First-principles data

* InGa3P4 (I-42m), on the lattice of InGa3As4: DFT-r2SCAN theoretical band gap 1.00 eV
* Sc2Fe (I4/mcm, tetragonal): DFT (LDA) theoretical band gap 0.00 eV
* W2BSi (P-6m2, hexagonal), on the lattice of W2CSi: DFT-PBEsol theoretical band gap 0.00 eV
* potassium lanthanum sulfide (R-3m, rhombohedral): HSE06@PBE theoretical band gap 3.54 eV; vs experiment: KLaS2 (R-3m): band gap 3.82 eV (doped, band edge in photoluminescence excitation)
* NbTa2 (P-3m1, trigonal): DFT-r2SCAN theoretical band gap 0.00 eV
* GaB2N2P (P3m1, trigonal): DFT-PBEsol theoretical band gap 0.55 eV
* cubic diamond (carbon): rSCAN theoretical band gap 4.39 eV; vs experiment: band gap 5.5 eV (diamond, 300 K)
* lead titanate (P4mm, tetragonal), at 8 GPa: DFT-PBE theoretical band gap 1.66 eV
* zinc-blende gallium arsenide, at 1 GPa: PBE0 theoretical band gap 2.05 eV; vs experiment: GaAs (sphalerite, F-43m) at ambient pressure: band gap 1.43 eV (at Γ)
* sodium telluride (Fm-3m, cubic): GW (G0W0 from LDA) theoretical band gap 3.34 eV
* Mg3In (P63/mmc, hexagonal): SCAN theoretical band gap 0.00 eV; vs experiment: Mg3In (AuCu3 type, Pm-3m): band gap 0 eV (a metal, no gap)
* zinc-blende gallium phosphide (F-43m, cubic), +1.5% biaxial strain in the (001) plane: GW (G0W0 from PBEsol) theoretical band gap 1.80 eV; vs experiment: unstrained GaP (zinc blende, F-43m): band gap 2.34 eV (10 K)
* TaNbN (P4/nmm, tetragonal): DFT-PBEsol theoretical band gap 0.00 eV
* beta-lithium nitride, -1.5% uniaxial strain along [1-100]: HSE06@PBE theoretical band gap 2.29 eV; vs experiment: unstrained Li3N (P6/mmm): band gap 2.2 eV (300 K)
* 3C-silicon carbide (F-43m, cubic), at 15 GPa: PBE0@PBE theoretical band gap 2.87 eV; vs experiment: SiC (β, sphalerite, F-43m) at ambient pressure: band gap 2.3 eV (298 K)
* silica (Cc, monoclinic): TPSS theoretical band gap 6.24 eV; vs experiment: SiO2 (amorphous, fused silica): band gap 9.0 eV (298 K)
* rock-salt titanium carbide: MS2 theoretical band gap 0.00 eV
* In2AlP2As (I-4m2, tetragonal): LDA (VWN) theoretical band gap 0.73 eV
* perovskite cesium cadmium fluoride: DFT-PBEsol theoretical band gap 3.15 eV
* MgGeN2 (R-3m): HSE06@PBE theoretical band gap 3.61 eV; vs experiment: MgGeN2 (Pna21): band gap 4.28 eV (film, optical transmittance)
* ordered AlAs0.5P0.5 (P-4m2, tetragonal): PBEsol0 theoretical band gap 2.46 eV
* CdZn2O3 (I-4m2): HSE06@PBE theoretical band gap 1.73 eV
* AlBAs2 (R3m, rhombohedral), +1.6% biaxial strain in the (0001) plane: DFT-HSE06 theoretical band gap 1.18 eV
* Sr2NBr (R-3m): HSE06@PBE theoretical band gap 3.06 eV